Simulation summary

## A15 V3Ir, under biaxial strain of +1.2% in the (110) plane
r2SCAN meta-GGA results
volume: 13.7 Å³ per atom
measured: unstrained V3Ir (Pm-3n): volume = 13.70 Å³/atom (diffraction)

## Fe2PtMn3Ni2 [R3m]
PET-OMat-S (machine-learned potential) results
elastic constant C44: 61.71 GPa
Poisson's ratio (Hill average): 0.254
longitudinal speed of sound in a polycrystal: 4.706 km/s
transverse speed of sound in a polycrystal: 2.701 km/s
elastic Debye temperature: 390.8 K

## CoAg4Cu5 [P3m1]
GGA-PBEsol results
reflectance at 589 nm: 72.04 %
refractive index at 589 nm: 1.310
extinction coefficient at 589 nm: 3.660
refractive index at 193 nm: 0.908
extinction coefficient at 193 nm: 1.502

## Ti2InAl [P4/mmm], +0.8% biaxial strain in the (100) plane
r2SCAN meta-GGA results
density of states within about 0.2 eV of the Fermi level: 0.746 states/eV per atom
mean Fermi velocity: 3.396 10⁵ m/s
energy relative to the unstrained cell: 1.722 meV/atom
mean in-plane stress, positive in tension: 1.868 GPa

## YIn2AlP4 [I4/mmm]
GGA-PBEsol results
volume: 20.0 Å³ per atom

## Ba6Pd5O15 [R32]
HSE06 hybrid DFT results
remark: doubtful: a missing or small moment may come from starting with too little spin, or none
calculated band gap: 1.27 eV

## K2PtI3Br [Amm2]
GGA-PBEsol results
remark: doubtful
hole mass (harmonic mean over directions): 2.176 m_e

## inverse Heusler Fe2CoSi
MACE-MPA-0 (machine-learned potential) results
longitudinal speed of sound in a polycrystal: 6.852 km/s
transverse speed of sound in a polycrystal: 3.641 km/s
elastic Debye temperature: 543.4 K

## L10 CoPt, under biaxial strain of -1.5% in the (001) plane
r2SCAN meta-GGA results
remark: doubtful
energy relative to the unstrained cell: 7.977 meV/atom

## C20H12F2N4O4 [C2/c], (100) biaxial strain, ε∥ = +1.5%, ε⊥ = 0
rVV10 results
mean distance to the nearest neighbour: 1.186 Å
shortest distance from N to its first shell of neighbours: 1.337 Å
longest distance from N to its first shell of neighbours: 1.355 Å

## In3Ga4P6As [R3m]
PET-OMAD-S (machine-learned potential) results
shear modulus (Hill average): 34.83 GPa
Young's modulus (Hill average): 89.51 GPa
elastic constant C11: 121.6 GPa
elastic constant C12: 45.51 GPa
elastic constant C13: 38.52 GPa
elastic constant C33: 136.6 GPa

## BaCaMn4As4 [Pm], +2% biaxial strain in the (001) plane
PBEsol+DMFT results
largest lasting moment of a d shell in the paramagnet: 3.375 μB
largest instantaneous moment of a d shell: 3.570 μB